NbMo in Cmmm, +0.75% [010]/[100] shear strain | DFT (LDA) | calculated band gap: 0.00 eV
NaCrSe2 in R-3m, +3% biaxial strain in the (0001) plane | hybrid DFT (HSE06) | calculated band gap: 1.35 eV
bismuth oxyfluoride in R-3m | HSE06@PBE | calculated band gap: 4.17 eV; vs measured: BiOF (P4/nmm): optical gap 3.67 eV (from a Tauc plot for an indirect gap, at an unstated temperature, by diffuse reflectance, on a powder)
MgZn3S4 in Pm, uniaxially strained by +2.4% along [010] | HSE06@PBE | calculated band gap: 3.50 eV; vs measured: Zn0.75Mg0.25S (alloy, P63mc): band gap 3.95 eV (film, 300 K, optical transmission)
HZO in Cmmm, biaxially strained by -3% in the (001) plane | GW (G0W0@PBE) | calculated band gap: 5.45 eV
Mn2SeTe in P-4m2, fixed Cd2SeTe cell | DFT (PBE) | calculated band gap: 0.17 eV; vs measured: Mn2SeTe (alloy, P63mc): band gap 2.7 eV (film, UV-visible optical transmission)
Fe3CoPt4Ag4 in Pmm2, fixed Fe3CoPt4Ni4 cell | DFT (PBEsol) | calculated band gap: 0.00 eV
Zn2STe in P3m1, P3m1 site ordering, fraction of unlike pairs = 25% | r2SCANh | calculated band gap: 1.38 eV; vs measured: ZnS0.5Te0.5 (alloy): band gap 2.36 eV
Ga2TeSe in P-6m2, uniaxially strained by +2% along [11-20] | hybrid DFT (HSE06) | calculated band gap: 0.72 eV; vs measured: GaTe0.5Se0.5 (alloy, monoclinic, C2/m): band gap 1.8 eV (nanostructure, photoluminescence)
copper tungsten sulfide in P-42m, biaxially strained by +3% in the (001) plane | SCAN | calculated band gap: 1.37 eV; vs measured: unstrained Cu2WS4 (I-42m): band gap 2.1 eV (powder, diffuse reflectance)
HfSiC2 in P63mc, P3m1 order with 50% unlike pairs | HSE06@PBE | calculated band gap: 1.85 eV
LiBeP in P4/nmm, biaxially strained by +0.5% in the (001) plane | DFT (PBEsol) | calculated band gap: 1.06 eV